Simulation summary

As measured, GaP (P63mc) has a band gap of 2.19 eV (nanostructure, film, 10 K, photoluminescence excitation). Within LDA, wurtzite gallium phosphide in P6_3mc, no. 186 (+0.75% biaxial strain in the (10-10) plane) is found to have a theoretical VBM–CBM gap of 1.23 eV. rhombohedral LiNbO6S in R3, no. 146 was studied in PET-OMat-S (machine-learned potential), where its volume equals 9.9 Å^3/atom. orthorhombic Al2PdY in Cmcm, no. 63 was studied in PBEsol (remark: without LO-TO splitting), where its ω_max(Γ) equals 345 cm^-1. monoclinic ordered AgBr0.5I0.75Cl0.75 in Cm, no. 8 was studied in HISS (remark: doubtful: it includes the strain energy of another functional's geometry), where its formation energy referenced to the Pm phases of Ag2BrCl3 and Ag2BrI3 equals -15.19 meV atom⁻¹.